{"compound": "GeMg2O6W", "space_group": "R3, No. 146", "method": "revPBE", "theoretical energy band gap [eV]": 1.94}
{"compound": "HfZrTi2O8", "space_group": "Amm2", "method": "DFT-PBEsol", "V/N [Å³/atom]": 10.3}
{"compound": "MoN", "space_group": "P63/mmc, No. 194", "system": "+2% biaxial strain in (0001), no Poisson relaxation", "method": "PBE+rVV10L", "density of states N(E) averaged over approximately EF ± 0.2 eV [states/eV per atom]": 0.426}
{"compound": "Ge2Si2Ti3V", "space_group": "Pmmm, No. 47", "system": "P = 12 GPa", "method": "PET-OMAD-S (machine-learned potential)", "remark": "without LO-TO splitting", "highest phonon wavenumber at q = 0 (without LO–TO splitting) [1/cm]": 394}
{"compound": "Ag2AuIn", "space_group": "Fm-3m, No. 225", "system": "P = 6 GPa", "method": "DFT-PBE", "V/N [Å³/atom]": 18.0}
{"compound": "AlCuO6Ti2", "space_group": "R3, No. 146", "system": "-2% strain applied along the [1-100] axis", "method": "MACE-MPA-0+D3(BJ) (machine-learned potential)", "remark": "without LO-TO splitting", "highest phonon wavenumber at q = 0 (without LO–TO splitting) [1/cm]": 704}
{"compound": "MgO6Sn5", "space_group": "Cm, No. 8", "system": "P = 20 GPa", "method": "r2SCAN+D3(BJ)", "cell length a [angstrom]": 9.568, "unit-cell edge length b [angstrom]": 5.125, "unit cell dimension c [angstrom]": 6.554, "calculated density [g/cm3]": 7.431, "mean nearest-neighbour (NN) spacing [angstrom]": 2.054, "shortest bond length from O to its first coordination sphere [angstrom]": 1.958}
{"compound": "SbY", "space_group": "P63/mmc, No. 194", "method": "DFT-HSE06", "theoretical energy band gap [eV]": 0.00}
{"compound": "Co3FeMnNi3", "space_group": "P4mm, No. 99", "system": "+2% strain applied along the [110] axis", "method": "DFT-PBE", "net spin moment [μ_B/atom]": 1.41}
{"compound": "GeMn3", "space_group": "Pm-3m, No. 221", "method": "AM05", "E_form [eV per atom]": -0.07}
{"compound": "O8SiSn2Ti", "space_group": "P3m1, No. 156", "system": "P = 2 GPa", "method": "PET-MAD-S 1.6+D3(BJ) (machine-learned potential)", "V/N [Å³/atom]": 23.7}
{"compound": "HfNbTi2Si4", "space_group": "Pmmm", "system": "-2% biaxial strain in the (001) plane", "method": "DFT-PBEsol", "density of states N(E) averaged over approximately EF ± 0.2 eV [states/eV per atom]": 0.497, "strain-induced change in total energy [meV/atom]": 6.588, "mean biaxial stress (tension positive) [GPa]": -3.588}
{"compound": "AlGaIn2S6", "space_group": "R3, No. 146", "system": "R3-ordered, unlike-pair fraction 50%", "method": "DFT-PBEsol", "energy difference ΔE with respect to the R3 arrangement having 75% dissimilar-atom pairs [meV/atom]": 1.634}
{"compound": "wurtzite InN", "space_group": "P63mc, No. 186", "observed": "volume 15.39 Å³/atom (diffraction)", "method": "DFT (LDA)", "V/N [Å³/atom]": 15.0}
{"compound": "Cu2MgO4Zn", "space_group": "Pmmm, No. 47", "method": "MACE-MPA-0 (machine-learned potential)", "V/N [Å³/atom]": 9.7}
{"compound": "Sr2AlNbO6", "space_group": "P4/mmm", "system": "+1.5% uniaxial strain along [100]", "method": "DFT-r2SCAN", "remark": "doubtful", "hole effective mass (harmonic mean over directions) [m₀]": 1.274}
{"compound": "LiSb2", "space_group": "Cmcm, No. 63", "method": "DFT-PBEsol", "largest Li–ligand distance in the first coordination shell [angstrom]": 3.203}
{"compound": "Mo3ReS5Se3", "space_group": "P3m1, No. 156", "system": "(0001) in-plane biaxial strain of -0.8%", "method": "PBE+D3(BJ)", "remark": "doubtful: the cells may be in different spin or electronic states, so their differences needn't come from the stated change", "density of states N(E) averaged over approximately EF ± 0.4 eV [states/eV per atom]": 0.255, "strain-induced change in total energy [meV/atom]": 2.373}
{"compound": "NbO4Sb", "space_group": "P-6m2, No. 187", "observed": "NbO4Sb (Pna21): band gap 3.12 eV (powder)", "method": "PBE+D3(BJ)", "theoretical energy band gap [eV]": 0.00}
{"compound": "HfO6Pb2Zr", "space_group": "Fm-3m, No. 225", "method": "DFT-PBEsol", "V/N [Å³/atom]": 14.1}
{"compound": "PdNi", "space_group": "R-3m", "system": "-1.5% uniaxial strain along [11-20]", "method": "revPBE", "density of states N(E) averaged over approximately EF ± 0.2 eV [states/eV per atom]": 1.597, "average band velocity magnitude at EF [10⁵ m/s]": 2.842, "electron spin polarization in an energy window around EF [%]": -77.90, "highest spin magnetic moment among all atomic sites [Bohr magnetons]": 0.838}
{"compound": "K3Sb", "space_group": "P63/mmc", "system": "+2% biaxial strain in the (0001) plane, other dimensions held", "observed": "K3Sb (hexagonal, P63/mmc): band gap 1.1 eV (n-type photocathode)", "method": "HSE06@PBE", "theoretical Eg (direct) [eV]": 0.904}
{"compound": "Ti2NbTaSi4", "space_group": "Pmmm", "system": "+0.8% biaxial strain in the (010) plane", "method": "DFT-PBE", "remark": "doubtful: the k-mesh, or the interpolation on it, may be too coarse", "density of states N(E) averaged over approximately EF ± 0.2 eV [states/eV per atom]": 0.542}
{"compound": "wurtzite GaSb", "observed": "GaSb (F-43m): bulk modulus 56.43 GPa", "method": "PET-OMat-S (machine-learned potential)", "bulk modulus [GPa]": 44}
{"compound": "CdMnTe2", "space_group": "Cm, No. 8", "system": "+1.5% strain applied along the [010] axis", "method": "DFT-PBEsol", "largest Cd–ligand distance in the first coordination shell [angstrom]": 2.803, "average lateral strain [%]": -0.559}
{"compound": "H3O9P3Sc2", "space_group": "P63/m, No. 176", "system": "(0001) in-plane biaxial strain of +2.4%", "method": "SevenNet-0 (machine-learned potential)", "strain-induced change in total energy [meV/atom]": 2.243, "mean biaxial stress (tension positive) [GPa]": 0.874}
{"compound": "CdMnS2", "space_group": "C2/m, No. 12", "method": "PET-OMat-S (machine-learned potential)", "E_form [eV per atom]": -0.49}
{"compound": "P2Pd3S8", "space_group": "P-3m1, No. 164", "system": "(0001) in-plane biaxial strain of -0.5%", "observed": "unstrained P2Pd3S8 (P-3m1): highest zone-centre phonon 720 cm⁻¹ (Raman)", "method": "PBE+D3(BJ)", "remark": "without LO-TO splitting", "highest phonon wavenumber at q = 0 (without LO–TO splitting) [1/cm]": 701}
{"compound": "AlAs4Ga4N", "space_group": "I-4m2, No. 119", "method": "PBE+D3(BJ)", "remark": "doubtful: the gap is so narrow that the bands may be inverted", "average electron effective mass [m₀]": 0.03}
{"compound": "GaS", "system": "sheet, on the lattice of GaSe", "method": "DFT (LDA)", "wavenumber of the lowest-lying optical phonon at the Brillouin zone centre (negative if imaginary) [1/cm]": 68.07}
{"compound": "CuFe", "space_group": "P-6m2", "system": "-3% biaxial strain in the (10-10) plane", "method": "MACE-MPA-0 (machine-learned potential)", "V/N [Å³/atom]": 11.6}
{"compound": "TaWO4", "space_group": "I41md", "method": "DFT-PBE", "theoretical energy band gap [eV]": 0.00}